VMoCo2Si2 (P-4m2) | PBE | volume: 13.7 Å³ per atom
HfPb2Si3N8 (Pm) | SevenNet-l3i5 (machine-learned potential) | volume: 13.9 Å³ per atom
GeSc2TeS3 (Imm2) | LDA | volume: 21.2 Å³ per atom
Ti2SiGe3 (C2) | PET-OMAD-S (machine-learned potential) | volume: 15.1 Å³ per atom
LuAsS4 (I4_1/amd) | PBEsol | volume: 23.2 Å³ per atom
Bi2Te2Se (R-3m) | PET-OMat-S+D3(BJ) (machine-learned potential) | volume: 31.6 Å³ per atom
rhombohedral graphite (carbon) (R-3m) | rVV10 | volume: 8.9 Å³ per atom [experimental value: volume 8.74 Å³/atom (diffraction)]
Al2In2GaAs2Sb3 (Pm) | PET-MAD-S 1.6 (machine-learned potential) | volume: 28.7 Å³ per atom